First-principles data

Sc2CAs [P63/mmc, #194] by HISS => volume 16.1 Å³ per atom
NaAg3HfSe4 [P-43m, #215] by evGW0@r²SCAN => theoretical E_gap 2.21 eV
Cu2HgPbTe4 [I-42m, #121] by LDA => DOS within ~0.2 eV of EF 0.223 states/eV per atom
CuRhO2 [P63/mmc, #194] by PET-MAD-S 1.6 (machine-learned potential) => κl,avg (300 K) 46.42 W/m·K, in-plane (⊥ c) lattice thermal conductivity at 300 K 50.05 W/m·K, lattice contribution to the c-axis thermal conductivity at 300 K 39.15 W/m·K, directionally averaged lattice thermal conductivity at 300 K without isotope scattering 47.11 W/m·K
Zr2Si3 [Fdd2, #43] by r2SCAN => enthalpy of formation -0.63 eV per atom
PtCu2Al [I-4m2, #119], on the lattice of PtNi2Al by AM05 => theoretical E_gap 0.00 eV
In2S3 [R-3c, #167], +4.5% shear strain between [0001] and [1-100] by PET-OMAD-S (machine-learned potential) (remark: without LO-TO splitting) => highest-frequency Γ mode without LO–TO splitting 345 cm⁻¹; vs measured: unstrained In2S3 (tetragonal defect spinel, I41/amd): highest zone-centre phonon = 367 cm⁻¹ (Raman scattering)
Ti4GaN2S [P-6m2, #187], on the lattice of Ti4GaC2S by r²SCAN+rVV10 => DOS within ~0.2 eV of EF 0.526 states/eV per atom
L12 VPt3, -2% uniaxial strain along [111] by r2SCAN (remark: doubtful) => average electron speed at the Fermi level 2.934 10⁵ m/s
W2IrPt [Cmmm, #65] by OFR2 => volume 15.0 Å³ per atom
Ti4TaC4 [I4/m, #87] by vdW-DF3-opt2 => DOS within ~0.2 eV of EF 0.421 states/eV per atom
Mo3PtS7Te [P3m1, #156] by PBEsol+DMFT => max. long-lived d moment (PM state) 0.053 Bohr magnetons, max. instantaneous d moment 1.752 Bohr magnetons, quasiparticle mass renormalization 1.010
Pt7Ni [Fm-3m, #225], +1% biaxial strain in the (001) plane by PBEsol (remark: without LO-TO splitting) => highest-frequency Γ mode without LO–TO splitting 210 cm⁻¹
Bi2O2Se [I4/mmm, #139], -0.5% uniaxial strain along [100] by PBEsol (remark: without LO-TO splitting) => highest-frequency Γ mode without LO–TO splitting 433 cm⁻¹
InAu2Sb [Pm, #6] by MACE-MPA-0 (machine-learned potential) => bulk modulus B0 68 GPa
Sc2ZrPt3 [Immm, #71] by SevenNet-l3i5 (machine-learned potential) => volume 19.3 Å³ per atom
Ba2SrZn3O6 [C2, #5] by HSE06 => G_VRH 36.59 GPa, Hill-averaged Young's modulus 97.06 GPa, maximum phonon frequency at Γ (simulation cell) 638.2 cm⁻¹, ΔE_mix vs. P3121 BaZnO2 and P3121 SrZnO2 2.399 meV/atom, Hill-averaged Poisson ratio 0.326, longitudinal wave speed cL in a polycrystal 5.048 km/s
Sc2AlN3 [Immm, #71], at 2.5 GPa by r2SCAN => lowest zone-center optical phonon frequency (negative if imaginary) 70.64 cm⁻¹
Au2CdI4 [P-42m] by LDA => enthalpy of formation -0.45 eV per atom
Nb4InZnC2 [P-6m2, #187] by r2SCAN => enthalpy of formation -0.51 eV per atom
TaNbCN [Imm2], on the lattice of TaMoCN by LDA+SOC => DOS within ~0.2 eV of EF 0.556 states/eV per atom, average electron speed at the Fermi level 3.309 10⁵ m/s
Fr2Rb6TeSe3 [Fmm2, #42] by PBEsol => enthalpy of formation -1.01 eV per atom
B4PAs2Sb [Pmm2, #25], +0.5% biaxial strain in the (100) plane by PBEsol+D3(BJ) => volume 13.8 Å³ per atom
PdSnS2 [R-3m, #166] by PET-OMAD-S (machine-learned potential) => G_VRH 34.92 GPa, Hill-averaged Young's modulus 93.56 GPa, elastic stiffness constant C11 140.7 GPa, elastic stiffness constant C12 77.01 GPa, elastic stiffness constant C13 78.74 GPa, elastic stiffness constant C33 124.8 GPa